Computed values

Ba<sub>2</sub>PbBi<sub>2</sub> in Immm
functional: PBEsol, at 300 K with vibrations
PBEsol volume at 300 K including vibrational effects: 38.16 Å^3/atom

Cu<sub>4</sub>HfS<sub>4</sub> in P-43m
functional: PBEsol, at 300 K with vibrations
PBEsol volume at 300 K including vibrational effects: 17.90 Å^3/atom

wurtzite boron monophosphide
functional: PBEsol, at 300 K with vibrations
PBEsol volume at 300 K including vibrational effects: 11.65 Å^3/atom
observed: BP (F-43m): volume 11.68 Å³/atom (diffraction)

NbW<sub>3</sub> in P4/mmm
functional: PBEsol, at 300 K with vibrations
PBEsol volume at 300 K including vibrational effects: 16.15 Å^3/atom

Ca3Pd2Zn4Ga5 in Immm
functional: PBEsol, at 300 K with vibrations
PBEsol volume at 300 K including vibrational effects: 18.14 Å^3/atom

Ga<sub>2</sub>Al<sub>7</sub> in Cmmm
functional: PBEsol, at 300 K with vibrations
PBEsol volume at 300 K including vibrational effects: 16.90 Å^3/atom

Li3Tl2Pb in P-3m1
functional: PBEsol, at 300 K with vibrations
PBEsol volume at 300 K including vibrational effects: 21.28 Å^3/atom

ThSbTe in P4/nmm
functional: PBEsol, at 300 K with vibrations
PBEsol volume at 300 K including vibrational effects: 29.16 Å^3/atom

MnP-type tungsten monophosphide in Pnma
functional: PBEsol, at 300 K with vibrations
PBEsol volume at 300 K including vibrational effects: 14.37 Å^3/atom
observed: volume 14.39 Å³/atom (diffraction)

NaTmPb2 in P4/mmm
functional: PBEsol, at 300 K with vibrations
PBEsol volume at 300 K including vibrational effects: 27.88 Å^3/atom

Zr5CuBi3 in P63/mcm
functional: PBEsol, at 300 K with vibrations
PBEsol volume at 300 K including vibrational effects: 21.46 Å^3/atom
observed: volume 22.81 Å³/atom (293 K, diffraction)

Li<sub>6</sub>AuZn in Fm-3m
functional: PBEsol, at 300 K with vibrations
PBEsol volume at 300 K including vibrational effects: 16.24 Å^3/atom